Simulation summary

Task: estimate the SevenNet-l3i5+D3(BJ) (machine-learned potential) result for ScZnInO4 in R3m, #160.
Answer: minimum optical phonon frequency ω_min at the Γ point (imaginary modes negative) 77.51 cm^-1

Task: estimate the PBE+D3(BJ) result for the GaAl4Sb5(100) surface in Imm2, #44 (4.3-Å-thick slab).
Answer: electron affinity 3.45 eV

Task: estimate the PET-MAD-S 1.6 (machine-learned potential) result for Ta3NbAs3P in C2.
Answer: formation energy -0.75 eV per atom

Task: estimate the PBE result for the RuNiGeSi(001) surface in P21, #4 (14.1-Å-thick slab).
Answer: workfunction 4.47 eV

Q: What does PBEsol give for an As dopant on a Ge site in PbSiGe2 in P-4m2, #115 (on 1 of 16 sublattice sites)?
A: The length of lattice vector a is 4.158 Å, the lattice parameter c is 6.012 Å, the average bond length at the dopant site (4 nearest neighbors) is 2.616 Å and the per-atom volume change ΔV/V_0 is 0.487 %.

Q: What does PBE give for the (100) surface of ScInN2 in C2/m (14.5 Å film)?
A: The workfunction is 3.91 eV.

Q: What does PBE+D3(BJ) give for MgGeO3 in C2/m, #12?
A: The m_h* (harmonic average over directions) is 2.932 m₀.

Task: estimate the vdW-DF-C09 result for the (11-20) surface of Cd5S2SeTe2 in R3m (4.3 Å film).
Answer: electron affinity 3.36 eV

Task: estimate the PET-OMAD-S (machine-learned potential) result for the TiCu(100) surface in Pnma, #62 (10.4-Å-thick slab).
Answer: surface energy 1.93 J/m^2

Q: What does PBEsol give for BaAg2GeSe4 in I222, #23?
A: The formation energy is -0.70 eV per atom.

Q: What does PBE give for the Sn3CGe2(11-20) surface in P3m1, #156 (4.1-Å-thick slab)?
A: The electron affinity is 4.04 eV.

Q: What does r2SCAN give for the high-pressure rhombohedral KO3Cl(11-20) surface (8.6-Å-thick slab) (remark: doubtful)?
A: The electron affinity is 0.85 eV.

Q: What does PBEsol give for a N dopant on an O site (site 6 of 6) in TaNbO5 in P2/m, #10 (10% N doping) (remark: doubtful)?
A: The net magnetic moment of the simulation cell (spin only) is 0.143 μB and the maximum site-projected spin moment is 0.106 μB.

Task: estimate the optB88-vdW result for a neutral Li interstitial in BaSrTi2O6 in P4mm (30-atom cell) (remark: doubtful).
Answer: net magnetic moment of the simulation cell (spin only) 0.213 μB and maximum site-projected spin moment 0.035 μB

Q: What does EAM (force field) give for CoAg in R-3m?
A: The average volume per atom is 14.3 Å³ per atom.

Q: What does PBEsol give for the (110) surface of MgO in Fm-3m (10.4 Å film)?
A: The average nearest-neighbor distance is 2.051 Å, the geometric slab thickness excluding atomic radii is 8.849 Å and the shortest interatomic distance d_min is 2.007 Å.

Task: estimate the PBE result for Pd2GeSi in Pmn21, #31 (remark: doubtful: it includes the strain energy of another functional's geometry).
Answer: formation energy -0.43 eV per atom

Task: estimate the PBE+D3 result for ice VIII (H2O) in I41/amd.
Answer: calculated largest spacing between adjacent energy levels near the Fermi level 5.404 eV and calculated HOMO-LUMO gap 5.404 eV
When H2O (ice, P63/mmc) is measured, the optical gap is 7.4 eV (ultraviolet absorption edge).

Q: What does PBEsol+D3(BJ) give for a sheet of LiBiBr4 in C2/m (1 layer)?
A: The ionisation energy is 6.99 eV.

Task: estimate the PBEsol result for a neutral As antisite on the Br site (site 1 of 2) in CrAsBr in R3m, #160 (24 atoms per supercell, pure elements as reference).
Answer: formation energy 1.68 eV

Q: What does PET-OMat-S+D3(BJ) (machine-learned potential) give for a neutral S vacancy in CsGaS2-mC16 in C2/c (32-atom cell, from the pure elements)?
A: The formation energy is 2.57 eV.

Task: estimate the r2SCAN result for the α-Zr(0001) surface (15.5-Å-thick slab) (remark: doubtful: it includes the strain energy of another functional's geometry).
Answer: surface energy 1.76 J/m^2
As measured, Zr (α (hcp), P63/mmc) has a mean surface energy of 1.9 J/m².

Q: What does HSE06@PBE give for GaAlS3 in C2/m, #12?
A: The calculated direct gap E_g,dir is 1.839 eV.

Task: estimate the LDA result for a neutral P-on-Ga antisite in wurtzite GaP in P63mc (36-atom cell).
Answer: calculated largest spacing between adjacent energy levels near the Fermi level 0.222 eV and calculated HOMO-LUMO gap 0.222 eV
In the lab, GaP (P63mc) shows a band gap of 2.19 eV (nanostructure, film, 10 K, photoluminescence excitation).

Task: estimate the PBE result for a Cd dopant on an Al site (site 2 of 2) in ScInAl4N6 in Cm, #8 (on 1 of 12 sublattice sites).
Answer: net magnetic moment of the simulation cell (spin only) 1 μB and maximum site-projected spin moment 0.441 μB

Q: What does PBE give for the (100) surface of orthorhombic TiNiSi in Pnma (12.3 Å film)?
A: The average nearest-neighbor distance is 2.387 Å, the geometric slab thickness excluding atomic radii is 11.97 Å and the shortest interatomic distance d_min is 2.241 Å.

Q: What does MACE-MPA-0 (machine-learned potential) give for the HfWN2(11-20) surface in P-6m2, #187 (7.4-Å-thick slab)?
A: The surface energy is 1.18 J/m^2.

Task: estimate the PET-OMAD-S (machine-learned potential) result for Ta substituting for Ti (site 2 of 2) in Ti3VSi8 in C222 (1 in 6).
Answer: ΔE_sub 0.26 eV

Q: What does PBE give for YB4 in P4/mbm, #127?
A: The density of states N(E) averaged over approximately E_F ± 0.4 eV is 0.106 states/eV per atom.

Q: What does AM05 give for a Se dopant on a P site (next to 3 Mn and 6 Ni) in MnNiP in P-62m, #189 (16.7% Se doping)?
A: The density of states N(E) averaged over approximately E_F ± 0.4 eV is 0.707 states/eV per atom, the spin polarization ratio near the Fermi energy is -39.36 %, the net magnetic moment of the simulation cell (spin only) is 13.21 μB and the maximum site-projected spin moment is 2.255 μB.

Q: What does PBE give for a neutral Cl vacancy (site 2 of 2) in CsRbNi2Cl6 in P-6m2 (30-atom cell)?
A: The net magnetic moment of the simulation cell (spin only) is 11 μB and the maximum site-projected spin moment is 1.483 μB.

Task: estimate the PBE result for the (100) surface of Cu3Sn in Pmmn (8.7 Å film).
Answer: average nearest-neighbor distance 2.643 Å, geometric slab thickness excluding atomic radii 6.901 Å and shortest interatomic distance d_min 2.596 Å